First-principles data

When anatase titanium dioxide (I4_1/amd, tetragonal) (+2% biaxial strain in the (100) plane, other dimensions held) is calculated with PET-MAD-S 1.6 (machine-learned potential), the E_strained − E_unstrained is 10.48 meV/atom and the mean biaxial stress (tension positive) is 7.107 GPa.
We ran DFT (PBEsol) on K3H3BrCl2I3 (P1) and found that its S-wave velocity of the polycrystalline material is 1.031 km s⁻¹ and its θD^el is 103.7 K.
We ran PBEsol+DMFT on tetragonal FeInAl2 (I4/mmm, tetragonal) and found that its maximum long-time d-shell magnetic moment in the paramagnetic phase is 0.645 μB, its maximum equal-time d-shell moment is 1.808 μB and its mass enhancement m*/m is 1.661.
We ran BLYP on rhombohedral NaSr2CsCl6 (R3, rhombohedral) and found that its E_form is -2.53 eV per atom.
When tetragonal TbRu2B2 (I4/mmm, tetragonal) (-1.5% uniaxial strain along [110]) is calculated with r2SCAN meta-GGA, the DOS near EF (about ±0.2 eV) is 1.248 states/eV per atom, the spin polarization near EF is -61.10 % and the max. atomic spin moment ms is 6.006 μB.
We ran r²SCAN+SOC on tetragonal Ag2CoAl3 (P4/mmm, tetragonal) and found that its DOS near EF (about ±0.2 eV) is 0.196 states/eV per atom, its max. atomic spin moment ms is 0.922 μB and its magnitude of the largest atomic orbital magnetic moment is 0.024 μB.
When tetragonal CsZn4BiAs2 (P4/mmm, tetragonal) (-1% uniaxial strain along [001]) is calculated with revTPSS, the DOS near EF (about ±0.2 eV) is 0.112 states/eV per atom.
When Hf2Pd3Pt3 (Fmmm) is calculated with MS-PBEl, the DOS near EF (about ±0.4 eV) is 0.187 states/eV per atom and the ΔE_mix vs. Pm-3m HfPd3 and Pm-3m HfPt3 is -24.61 meV/atom.
We ran r²SCAN+D3(BJ) on FeTaCSe2 (P3m1) and found that its softest optical mode frequency at q = 0 (negative if unstable) is 105.6 1/cm.
We ran r2SCAN meta-GGA on rhombohedral CdHgBe5S7 (R3m, rhombohedral) and found that its average volume per atom is 17.2 Å³ per atom.
We ran HSE06 hybrid DFT on LaTa2Ir2 (I4/mmm) and found that its calculated band gap is 0.00 eV.
We ran r2SCAN meta-GGA on indium vanadate-V (+1.5% biaxial strain in the (100) plane, other dimensions held) (remark: without LO-TO splitting) and found that its highest-frequency Γ mode without LO–TO splitting is 806 1/cm. In the lab, unstrained InVO4 (Cmcm) shows a highest zone-centre phonon of 918 cm⁻¹ (Raman).
When cubic LiMgIrSn (F-43m, cubic) is calculated with HSE06 hybrid DFT, the softest optical mode frequency at q = 0 (negative if unstable) is 134.0 1/cm.
We ran DFT (PBEsol) on tetragonal Co5Al4Ge (P4/mmm, tetragonal) (-0.5% uniaxial strain along [001]) and found that its softest optical mode frequency at q = 0 (negative if unstable) is 92.26 1/cm.
We ran TPSSh on hexagonal LaAgO2 (P6_3/mmc, hexagonal) and found that its calculated band gap is 3.86 eV.
When monoclinic GeFBr (C2/m, monoclinic) is calculated with DD-RSH-CAM, the calculated direct band gap is 4.715 eV.
We ran DFT-LDA on monoclinic SbAsTeSe2 (Cm, monoclinic) and found that its E_form is -0.11 eV per atom.
When rhombohedral lithium hafnium chloride (Li2HfCl6) (R-3, rhombohedral) (-3% uniaxial strain along [11-20]) is calculated with HSE06+BSE, the Eb^exc of the direct-exciton ground state is 1.744 eV, the lowest bright exciton energy is 4.152 eV and the index of refraction at 589 nm (excitons included) is 1.971.
When monoclinic LiCuP2 (C2/m, monoclinic) is calculated with DFT (PBEsol), the average volume per atom is 17.0 Å³ per atom.
We ran DFT (PBEsol) on Fr2HfF6 (P-3m1) and found that its average volume per atom is 20.4 Å³ per atom.
We ran DFT-LDA on tetragonal ReNi8 (I4/mmm, tetragonal) and found that its DOS near EF (about ±0.2 eV) is 1.230 states/eV per atom.
We ran DFT (PBEsol) on Al5As2P3 (R3m) and found that its calculated direct band gap is 2.146 eV.
When Y2ZnIn (P4/mmm) (-2.4% uniaxial strain along [001]) is calculated with MACE-MPA-0 (machine-learned potential), the average volume per atom is 24.7 Å³ per atom.
We ran r2SCAN meta-GGA on orthorhombic PtNiGeSi (Pmm2, orthorhombic) (at 2.5 GPa) (remark: without LO-TO splitting) and found that its highest-frequency Γ mode without LO–TO splitting is 404 1/cm.